Within HSE06+BSE, wurtzite BeO in P63mc is found to have a binding energy of the lowest zero-momentum exciton of 0.666 eV, an energy of the first bright exciton of 8.956 eV and a refractive index at 589 nm including excitonic effects of 1.791. As measured, it has an exciton binding energy of 175 meV (wurtzite) and a refractive index of 1.72 (hexagonal, at 589 nm).

AlGaN2 in R-3m was studied in r²SCAN, where its calculated density equals 5.868 g/cm³, its average nearest-neighbor distance equals 2.052 Å, its lattice parameter along the a axis equals 2.922 Å, its cell parameter along the c axis equals 14.32 Å and its average Al-site bond length (6 nearest neighbors) equals 2.037 Å.

Co2N in Pbcn was studied in r²SCAN, where its lattice parameter along the a axis equals 4.209 Å, its lattice parameter b equals 5.322 Å, its cell parameter along the c axis equals 4.742 Å, its calculated density equals 8.246 g/cm³ and its average nearest-neighbor distance equals 1.851 Å. Experiment gives Co2N (Pnnm) a density of 7.66 g/cm³ (X-ray density).

Co2Pt in Cm was studied in r²SCAN, where its magnetic moment per atom equals 1.39 μB/atom.

Within SevenNet-l3i5 (machine-learned potential), Al3MnSi2Zr3 in No. 189 is found to have a formation enthalpy of -0.66 eV per atom.

MnPtTiTl in No. 216 was studied in r²SCAN (remark: doubtful), where its calculated density equals 12.24 g/cm³, its average nearest-neighbor distance equals 2.808 Å, its lattice parameter along the a axis equals 6.484 Å and its average Tl-site bond length (8 nearest neighbors) equals 2.808 Å.

Within GFN1-xTB (tight binding), S5Se2TeZr4 in No. 156 (at 4 GPa) (remark: doubtful: it relaxed to a cell whose proportions differ from the given one's by over 8%) is found to have a volume of 20.8 Å3/atom.

Ba2CuPt3Sn4 in No. 115 (+1.5% uniaxial strain along [001]) was studied in PET-OMAD-S (machine-learned potential), where its E(ε) − E(0) equals 0.923 meV atom⁻¹ and its uniaxial tensile stress (negative in compression) equals 0.804 GPa.

ordered Zr0.5Ti0.5S2 in No. 10 (+3% biaxial strain in the (100) plane, other dimensions held) was studied in optB88-vdW, where its calculated band gap equals 0.35 eV.

Within r²SCAN, Cr4Mo2Ti in No. 166 is found to have a volume of 13.2 Å3/atom.

Within SCAN, Li2Ta2SeTe3 in P3m1 (at 4 GPa) (remark: doubtful: the cell isn't fully relaxed) is found to have a calculated minimum direct energy gap of 0.948 eV.

Within r²SCAN, Al3AsN2 in No. 119 (remark: without LO-TO splitting) is found to have a maximum zone-center phonon frequency (no LO-TO splitting) of 639 cm⁻¹.

Within LAK, Zr2NbB6 in R-3m is found to have a calculated band gap of 0.00 eV.

Within r²SCAN, IrCo2AgAl4 in C2/m (C2/m order) is found to have a density of states within about 0.4 eV of the Fermi energy of 0.427 states/eV per atom.

BaLi2Nb2O7 in No. 139 was studied in HSE, where its calculated band gap equals 3.00 eV.

Within r²SCAN, GaMoPt in No. 65 is found to have a distance from molybdenum to the furthest atom in its first coordination sphere of 2.933 Å.

Within GGA-PBEsol, ZrNb2Pt in Ama2 (at 6 GPa) is found to have a density of states within about 0.2 eV of the Fermi energy of 0.666 states/eV per atom.

Within PBEsol+SOC, Fe2Ga2O5 in P-3m1 (no spin) (remark: doubtful: it includes the strain energy of another functional's geometry) is found to have an energy difference E − E(FM start) of 967.7 meV per Fe atom.

Na2Sb2Th in No. 164 (+2.25% shear strain between [1-100] and [11-20]) was studied in HSE (remark: doubtful), where its conduction-band effective mass equals 0.55 m0.

Within r²SCAN-L, Co7Ti3 in No. 12 (at 2.5 GPa) is found to have a density of states within about 0.2 eV of the Fermi energy of 0.981 states/eV per atom.

Within rVV10, C16H22N2O4S in No. 1 (at 4 GPa) is found to have a volume of 7.8 Å3/atom. Experiment gives C16H22N2O4S (P1) at ambient pressure a volume of 9.77 Å³/atom (173 K, diffraction).

Within r²SCAN, CoGe2Ni7Si2 in No. 6 (at 15 GPa) is found to have a density of states within about 0.4 eV of the Fermi energy of 0.416 states/eV per atom.

Bi2SSe2 in No. 160 was studied in r²SCAN+rVV10, where its conduction-band effective mass equals 0.18 m0.

Within GGA-PBEsol, Bi2O9Si3 in No. 176 (+1.2% uniaxial strain along [1-100]) is found to have a conduction-band effective mass of 0.85 m0.